Task: estimate the PBE result for YCo4Al8 in I4/mmm.
Answer: computed bandgap 0.0 eV

Q: What does HSE06 give for In4P2AsSb in P-4m2 (at 4 GPa)?
A: The computed bandgap is 0.8 eV.

Task: estimate the PBE0 result for V2O5 in Pbam.
Answer: computed bandgap 3.1 eV
Experiment gives V2O5 (Pmmn) a band gap of 2.24 eV (single crystal, semiconducting state).

Q: What does HSE06@PBE give for Zr3Si3N8 in R3 (+2.4% biaxial strain in the (0001) plane)?
A: The computed bandgap is 3.8 eV.

Task: estimate the GW (G₀W₀@PBE) result for B1 SrTe (-3.6% biaxial strain in the (111) plane, other dimensions held).
Answer: computed bandgap 2.4 eV
In the lab, unstrained SrTe (Fm-3m) shows a smallest direct gap of 3.6 eV (optical spectroscopy).

Task: estimate the rSCAN result for Ba3ZrTi2O9 in P4mm.
Answer: computed bandgap 2.2 eV

Q: What does PBEsol give for YGa3 in Pm-3m?
A: The computed bandgap is 0.0 eV.

Q: What does PBEsol give for BaSr2Ti3O9 in Cmmm (-1% biaxial strain in the (001) plane)?
A: The computed bandgap is 1.8 eV.

Q: What does HSE06+D3(BJ) give for YNbO4 in P-4m2?
A: The computed bandgap is 3.2 eV.
In the lab, YNbO4 (monoclinic fergusonite, C2/c) shows a band gap of 4.55 eV (powder, UV-vis diffuse reflectance).

Q: What does PBEsol give for Ca2Cr2O5 in Pbam (remark: not the ground state)?
A: The computed bandgap is 0.0 eV.

Task: estimate the TPSS result for TiIrSi2 in Pmc21.
Answer: computed bandgap 0.0 eV

Task: estimate the r2SCAN+D4 result for AlB3N4 in P3m1 (+2% biaxial strain in the (11-20) plane).
Answer: computed bandgap 3.9 eV